Q: What does rVV10 give for monoclinic RuHCl₆ (C2/m) (at 2 GPa)?
A: The net moment is 0.00 μB per atom.

Experiment gives Fe2NiSi (F-43m) a saturation moment per atom of 1.025 μB (inverse Heusler, Hg2CuTi type, SQUID magnetometry).
Q: What does PBEsol+SOC give for cubic Fe₂NiSi (F-43m)?
A: The net moment is 1.16 μB per atom.

Task: estimate the HSE result for hexagonal Fe₃MgSn₂ (P6/mmm).
Answer: net moment 1.31 μB per atom

Q: What does LDA give for tetragonal Sc₂ZrTiAu₈ (I4/mmm)?
A: The net moment is 0.00 μB per atom.

Q: What does BEEF-vdW give for tetragonal V₂FePd₅ (I4/mmm)?
A: The net moment is 0.47 μB per atom.

Task: estimate the r2SCAN+rVV10 result for hexagonal TiN (titanium nitride) (P-6m2) (at the lattice parameters of MoN).
Answer: net moment 0.43 μB per atom

Task: estimate the TASK result for orthorhombic Li₃RhO₄ (Cmmm) (under biaxial strain of -2% in the (010) plane).
Answer: net moment 0.00 μB per atom

When unstrained TiCo2Al (L2_1, Fm-3m) is measured, the saturation moment per atom is 0.175 μB.
Task: estimate the GGA-PBEsol result for Heusler TiCo₂Al (+2% [110] uniaxial strain).
Answer: net moment 0.24 μB per atom

Q: What does GGA-PBEsol give for rhombohedral Zr₂VAl₃ (R-3m) (-2.4% [0001] uniaxial strain)?
A: The net moment is 0.00 μB per atom.

Q: What does r²SCAN give for rhombohedral Au₂RuBr₆ (R-3) (at the lattice parameters of Ag₂RuBr₆)?
A: The net moment is 0.22 μB per atom.

Measurements on unstrained Mn2CoGa (F-43m) find a saturation moment per atom of 0.505 μB (polycrystal, SQUID magnetometry at 5 K in 5 T).
Q: What does HSE give for cubic Mn₂CoGa (F-43m) (under biaxial strain of +2.4% in the (001) plane)?
A: The net moment is 2.45 μB per atom.

Q: What does r²SCAN give for tetragonal CoNi₂Cu (P4/mmm)?
A: The net moment is 0.77 μB per atom.

Q: What does GGA-PBEsol give for rhombohedral NiSnF₆ (R-3) (at 2.5 GPa)?
A: The net moment is 0.25 μB per atom.

Measurements on unstrained Fe3Ge (cubic, Pm-3m) find a saturation moment per atom of 1.65 μB.
Task: estimate the r²SCAN result for L12 Fe₃Ge (under biaxial strain of +1.6% in the (001) plane).
Answer: net moment 1.96 μB per atom

Task: estimate the r2SCAN+rVV10 result for tetragonal Ir₅Co₃ (P4/mmm).
Answer: net moment 0.79 μB per atom

Q: What does LDA give for trigonal BaIrAsO₆ (P312)?
A: The net moment is 0.22 μB per atom.

Q: What does r2SCAN+rVV10 give for cubic YMnF₆ (Fm-3m)?
A: The net moment is 0.50 μB per atom.

Task: estimate the rev-vdW-DF2 result for Mn5As (Cmmm) (remark: doubtful).
Answer: net moment 0.47 μB per atom

Q: What does HSE give for cubic SrPbFeBiO₆ (F-43m) (at the lattice parameters of SrPbFeNbO₆)?
A: The net moment is 0.50 μB per atom.

Q: What does r2SCAN+rVV10 give for V2S3Se (Pm)?
A: The net moment is 0.33 μB per atom.

Q: What does GGA-PBEsol give for orthorhombic Co₄MnNi₃B₄ (Amm2)?
A: The net moment is 0.49 μB per atom.

Q: What does r2SCAN+rVV10 give for tetragonal CoPt₂Pd (P4/mmm)?
A: The net moment is 0.77 μB per atom.

Q: What does r²SCAN give for cubic ZrCr₂Mn (F-43m) (at the lattice parameters of TiCr₂Mn) (remark: doubtful)?
A: The net moment is 0.14 μB per atom.

Task: estimate the r2SCAN-L result for cubic Cr₃Si (trichromium silicide) (Fm-3m) (remark: doubtful).
Answer: net moment 0.50 μB per atom